First-principles data

HSE06 run on Cs2BaCd2S4 (space group C2/m) finished: theoretical band gap = 2.86 eV
HSE03 run on Mg3Zn2 (space group Immm), (100)-oriented surface, 4.4 Å film finished: theoretical band gap = 0.00 eV
HISS run on VNICl3 (space group P-1), atomically thin sheet, 2 layers finished: theoretical band gap = 3.05 eV
HISS+SOC run on CsLiCu2Br4 (space group I222), (010)-oriented surface, 12.5 Å film finished: theoretical band gap = 4.59 eV
HSE06 run on Ba2ThAg2Se5 (space group C2/m), (100)-oriented surface, 19.0 Å film finished: theoretical band gap = 1.72 eV
HSE12s+SOC run on HfTi2N2 (space group Immm), (010)-oriented surface, 6.1 Å film finished: theoretical band gap = 0.00 eV
HSE06 run on GaAl2N3 (space group P31m) finished: theoretical band gap = 4.77 eV; vs lab value: GaAl2N3 (alloy, P63mc): band gap 4.87 eV (film, optical transmittance and reflectance)
PBEsol run on CdInAsS (space group R3m), (11-20)-oriented surface, 10.6 Å film finished: theoretical band gap = 1.04 eV